At the r²SCAN level, Ti2Pt9Ga (P4/mmm) shows a colour CIELAB (L*) of 83, a colour CIELAB (a*) of -2, a colour CIELAB (b*) of -1 and a colour CIELAB (C*) of 2.
According to r²SCAN, NiPt (#166) has a site moments (Ni) of 1.02 μB and a site moments (Pt) of 0.22 μB. As measured, Ni0.5Pt0.5 (alloy, Fm-3m) has an ordered moment of 0.28 μB (for Ni, magnetic diffuse neutron scattering) and an ordered moment of 0.17 μB (for Pt, magnetic diffuse neutron scattering).
According to r²SCAN, RbBaNpO₄ (#107) has a magnetisation of 0.18 T.
According to r²SCAN, K₃AcSb₂O₆ (#164) has a nearest neighbours (Sb–O) of 1.94 Å, a nearest neighbours (Ac–O) of 2.46 Å and a nearest neighbours (K–O) of 2.90 Å.
According to r²SCAN, Cu14ZnAs (Amm2) has a computed band gap of 0.0 eV.
According to r²SCAN, Sc₅ZnAl₄ (#123) has a bulk modulus of 82 GPa.
At the r²SCAN level, CaMn₄Se₈ (#166) shows a formation energy of -0.9 eV/atom.
At the r²SCAN+U level, Ra3VO5 (I4/mcm) shows a mean Bader basin volume (Ra) of 27.0 Å³, a mean Bader basin volume (V) of 8.3 Å³ and a mean Bader basin volume (O) of 16.2 Å³.
According to r²SCAN+rVV10, C₈H₁₀Cl₂N₆Zn (#15) has a computed least direct gap of 3.25 eV.
According to r²SCAN+rVV10, C₁₄H₁₂MnNO₃ (#2) has a distance to the next valence band of 0.00 eV.
According to r²SCAN, IrPtB (#43) has a mean Bader basin volume (Ir) of 15.3 Å³, a mean Bader basin volume (Pt) of 16.3 Å³ and a mean Bader basin volume (B) of 5.9 Å³.
At the r²SCAN+rVV10 level, Ba₂Sc₂Bi₂As (#139) shows a colour CIELAB (L*) of 69, a colour CIELAB (a*) of 1, a colour CIELAB (b*) of -3 and a colour CIELAB (C*) of 3.